Simulation summary

formula  space group  system  experimental value  method  result
Hf3ZrSe8  Amm2  -  -  PBEsol  crystallographic density Dx 7.575 g/cm3; average nearest-neighbor distance 2.650 angstrom; lattice parameter a 4.569 angstrom; lattice constant b 9.110 angstrom; lattice parameter c 13.26 angstrom; mean first-shell distance ⟨R⟩ for the Se site 2.845 angstrom
ZrSi5N8  R-3m  -  -  PBEsol  crystallographic density Dx 4.416 g/cm3; average nearest-neighbor distance 1.845 angstrom; lattice parameter a 5.644 angstrom; lattice parameter c 14.05 angstrom; mean distance d_avg of the 6 nearest atoms from the Zr site 2.091 angstrom
ScNbCo2Sn2  R3m  -  -  LDA  crystallographic density Dx 7.841 g/cm3; average nearest-neighbor distance 2.534 angstrom; lattice parameter a 4.151 angstrom; lattice parameter c 21.00 angstrom; mean first-shell distance ⟨R⟩ for the Sn site 2.726 angstrom
antiperovskite Ca3SnO  Pm-3m  +2.25% uniaxial strain along [001]  -  PBE  crystallographic density Dx 3.666 g/cm3; average nearest-neighbor distance 2.626 angstrom; distance from oxygen to the closest atom in its first coordination shell 2.413 angstrom; first-shell O bond distance (max.) 2.479 angstrom; average strain perpendicular to the loading direction -0.458 %
LaFeGe  P-62m  -  -  PBEsol  crystallographic density Dx 7.160 g/cm3; average nearest-neighbor distance 2.719 angstrom; lattice parameter a 7.000 angstrom; lattice parameter c 4.384 angstrom; mean distance d_avg of the 15 nearest atoms from the La site 3.331 angstrom
In3P2As  Imm2  -  -  PBEsol  crystallographic density Dx 5.064 g/cm3; average nearest-neighbor distance 2.559 angstrom; lattice parameter a 4.207 angstrom; lattice constant b 12.62 angstrom; lattice parameter c 5.947 angstrom; mean distance d_avg of the 4 nearest atoms from the In site 2.576 angstrom
Ti3CN2  I4/mmm  -  -  PBEsol  crystallographic density Dx 5.352 g/cm3; average nearest-neighbor distance 2.106 angstrom; lattice parameter a 2.989 angstrom; lattice parameter c 12.75 angstrom; mean distance d_avg of the 6 nearest atoms from the Ti site 2.118 angstrom
Zn5HgSe5Te  P3m1  -  -  PBEsol  crystallographic density Dx 5.960 g/cm3; average nearest-neighbor distance 2.475 angstrom; lattice parameter a 4.084 angstrom; lattice parameter c 20.25 angstrom; mean distance d_avg of the 4 nearest atoms from the Zn site 2.493 angstrom
PbIn9  C2  -  -  PBEsol  crystallographic density Dx 7.876 g/cm3; average nearest-neighbor distance 3.150 angstrom; lattice parameter a 9.011 angstrom; lattice constant b 11.10 angstrom; lattice parameter c 5.425 angstrom; angle β between the conventional lattice vectors a and c 105.4 degrees
Li4Ti2PbSiO10  P-4m2  -  -  PBEsol  crystallographic density Dx 4.275 g/cm3; average nearest-neighbor distance 1.829 angstrom; lattice parameter a 6.693 angstrom; lattice parameter c 4.498 angstrom; mean distance d_avg of the 4 nearest atoms from the Pb site 2.047 angstrom
Sr2TiPbO6  Fm-3m  -  -  PBE  crystallographic density Dx 6.306 g/cm3; average nearest-neighbor distance 2.168 angstrom; lattice parameter a 8.215 angstrom; mean distance d_avg of the 12 nearest atoms from the Sr site 2.906 angstrom
2H-ZnSe  -  under an applied pressure of 2 GPa  ZnSe (wurtzite, P63mc) at ambient pressure: density = 5.282 g/cm³ (X-ray density)  r²SCAN  crystallographic density Dx 5.413 g/cm3; average nearest-neighbor distance 2.431 angstrom; mean distance d_avg of the 4 nearest atoms from the Zn site 2.432 angstrom
Hf2TaC3  P-3m1  -  -  PBEsol  crystallographic density Dx 13.53 g/cm3; average nearest-neighbor distance 2.260 angstrom; lattice parameter a 3.213 angstrom; lattice parameter c 7.882 angstrom; mean distance d_avg of the 6 nearest atoms from the Ta site 2.239 angstrom
fluorite-type Al2Cu  Fm-3m  biaxial ε∥ = -2%, (001) plane  unstrained Al2Cu (θ, tetragonal, I4/mcm): density = 4.34 g/cm³  r²SCAN  crystallographic density Dx 4.245 g/cm3; average nearest-neighbor distance 2.463 angstrom; distance from aluminum to the closest atom in its first coordination shell 2.463 angstrom; first-shell Al bond distance (max.) 2.463 angstrom; out-of-plane strain ε⊥ for the (001) orientation 1.690 %
TaTiAl6  P-6m2  -  -  PBEsol  crystallographic density Dx 5.171 g/cm3; average nearest-neighbor distance 2.772 angstrom; lattice parameter a 5.567 angstrom; lattice parameter c 4.674 angstrom; mean distance d_avg of the 12 nearest atoms from the Ti site 2.811 angstrom
HfPtS2Se2  P2/m  -  -  PBE+D3(BJ)  crystallographic density Dx 7.704 g/cm3; average nearest-neighbor distance 2.488 angstrom; lattice parameter a 5.896 angstrom; lattice constant b 3.661 angstrom; lattice parameter c 5.976 angstrom; angle β between the conventional lattice vectors a and c 95.55 degrees
MgPb4Se2Te3  I-4m2  -  -  PBEsol  crystallographic density Dx 6.032 g/cm3; average nearest-neighbor distance 2.928 angstrom; lattice parameter a 5.129 angstrom; lattice parameter c 29.18 angstrom; mean distance d_avg of the 4 nearest atoms from the Pb site 3.078 angstrom
KRbSn2I6  P4/mmm  -  -  PBE  crystallographic density Dx 3.783 g/cm3; average nearest-neighbor distance 3.391 angstrom; lattice parameter a 6.270 angstrom; lattice parameter c 12.54 angstrom; mean distance d_avg of the 12 nearest atoms from the K site 4.415 angstrom
β-AlGaO3  C2/m  -  -  PBE  crystallographic density Dx 4.710 g/cm3; average nearest-neighbor distance 1.866 angstrom; lattice parameter a 12.16 angstrom; lattice constant b 2.992 angstrom; lattice parameter c 5.785 angstrom; angle β between the conventional lattice vectors a and c 104.3 degrees
LuTaO4  Pc  -  LuTaO4 (phase not stated): density = 9.75 g/cm³  LDA  crystallographic density Dx 10.00 g/cm3; average nearest-neighbor distance 1.942 angstrom; lattice parameter a 5.103 angstrom; lattice constant b 5.033 angstrom; lattice parameter c 5.453 angstrom; angle β between the conventional lattice vectors a and c 95.43 degrees
TiSnTe4  P3m1  -  -  r²SCAN+rVV10  crystallographic density Dx 6.149 g/cm3; average nearest-neighbor distance 2.858 angstrom; lattice parameter a 3.972 angstrom; lattice parameter c 13.38 angstrom; mean distance d_avg of the 6 nearest atoms from the Ti site 2.806 angstrom
TiMoN  P3m1  -  -  PBEsol  crystallographic density Dx 7.304 g/cm3; average nearest-neighbor distance 2.067 angstrom; lattice parameter a 2.993 angstrom; lattice parameter c 4.625 angstrom; mean distance d_avg of the 3 nearest atoms from the Mo site 2.097 angstrom
NbRh  P4/mmm  -  a = 2.842, c = 3.809 Å (diffraction)  PBE  crystallographic density Dx 10.24 g/cm3; average nearest-neighbor distance 2.801 angstrom; lattice parameter a 2.864 angstrom; lattice parameter c 3.870 angstrom; mean distance d_avg of the 14 nearest atoms from the Rh site 2.972 angstrom
NbTi3Si2Ge2  Pmmm  -  -  PBE  crystallographic density Dx 5.767 g/cm3; average nearest-neighbor distance 2.618 angstrom; lattice parameter a 3.650 angstrom; lattice constant b 4.573 angstrom; lattice parameter c 7.553 angstrom; mean distance d_avg of the 12 nearest atoms from the Nb site 2.850 angstrom